DFT results

Calculations on Al2NP (P3m1) with DFT-PBE yield a volume of 15.3 A^3/atom.

Calculations on Ba2ZrSi2O8 (P4bm) (+1.5% biaxial strain in the (001) plane) with DFT-PBE yield a volume of 16.0 A^3/atom.

Calculations on BaNi2As2 (barium nickel arsenide) (C2/m) with RPBE yield a volume of 21.2 A^3/atom.

With DFT (r2SCAN), we obtain for W6MoN7 (P-6m2) (+1% biaxial strain in the (11-20) plane) a volume of 10.3 A^3/atom.

Calculations on ScPb2NbO6 (Pmm2) (+1.6% uniaxial strain along [010]) with DFT (r2SCAN) yield a volume of 14.0 A^3/atom.

Calculations on ordered Ge0.25Si0.75 (P3m1) with PET-MAD-S 1.6 (machine-learned potential) yield a volume of 20.8 A^3/atom.

Calculations on tungsten trioxide (WO3) (Pm-3m) (-3% uniaxial strain along [110]) with MACE-MPA-0 (machine-learned potential) yield a volume of 14.2 A^3/atom. When unstrained WO3 (P21/c) is measured, the volume is 13.22 Å³/atom (diffraction).

Calculations on ordered Sn0.5Si0.5O2 (P2) (+3% uniaxial strain along [100]) with MACE-MPA-0 (machine-learned potential) yield a volume of 14.9 A^3/atom.

With DFT-PBE, we obtain for Y3Sc2InN6 (yttrium scandium indium nitride) (P3m1) a volume of 13.3 A^3/atom.

With DFT-PBE, we obtain for double perovskite La2LiO6Ru (remark: not the ground state) a volume of 12.6 A^3/atom. Experiment gives it a volume of 12.20 Å³/atom (diffraction).

With GFN1-xTB (tight binding), we obtain for zinc-blende SiGe (F-43m) (at 6 GPa) a volume of 21.7 A^3/atom.

Calculations on FeCo2NiB2 (iron cobalt nickel boride) (Cm) with PET-OMat-S (machine-learned potential) yield a volume of 8.8 A^3/atom.